Simulation summary

Task: estimate the MACE-MPA-0 (machine-learned potential) result for Sr2RhO2S2 (Imm2) (remark: doubtful: it relaxed to a cell whose proportions differ from the given one's by over 8%).
Answer: atomic volume 19 Å³ per atom

Q: What does MACE-MPA-0 (machine-learned potential) give for Co<sub>2</sub>PtNi (Cmmm)?
A: The atomic volume is 12 Å³ per atom.

Task: estimate the DFT (PBEsol) result for Al4Sb3P (Amm2) (Ima2 order).
Answer: atomic volume 27 Å³ per atom

Q: What does PBE+U give for BaCr<sub>3</sub>O<sub>6</sub> (C2/m)?
A: The atomic volume is 12 Å³ per atom.

When unstrained K2TaCl6 (Fm-3m) is measured, the volume is 27.72 Å³/atom (293 K, diffraction).
Task: estimate the PET-MAD-S 1.6 (machine-learned potential) result for K2TaCl6 (Fm-3m) (+2% uniaxial strain along [110]).
Answer: atomic volume 27 Å³ per atom

Q: What does EAM (force field) give for PdFe<sub>2</sub> (Immm) (remark: doubtful: it relaxed to a cell whose proportions differ from the given one's by over 8%)?
A: The atomic volume is 12 Å³ per atom.

In experiments on GeO2 (P42/mnm), the volume is 9.22 Å³/atom (diffraction).
Task: estimate the revPBE+D3 result for α-PbO2-type GeO2 (Pbcn).
Answer: atomic volume 10 Å³ per atom

Q: What does DFT (PBEsol) give for SiGe (P63/mmc)?
A: The atomic volume is 18 Å³ per atom.

Task: estimate the PBE+U result for Fe1 La3 O8 Sn1 (No. 63).
Answer: atomic volume 15 Å³ per atom

Q: What does PET-OMAD-S (machine-learned potential) give for Ta<sub>5</sub>NbSb<sub>2</sub> (P-4m2) (+1% equibiaxial strain in (001))?
A: The atomic volume is 18 Å³ per atom.

Task: estimate the DFT (PBE) result for In3Ga2P3As2 (Imm2).
Answer: atomic volume 25 Å³ per atom

Task: estimate the MACE-MPA-0 (machine-learned potential) result for InGaAl2P4 (P3m1) (P3m1 order with 30% unlike pairs).
Answer: atomic volume 22 Å³ per atom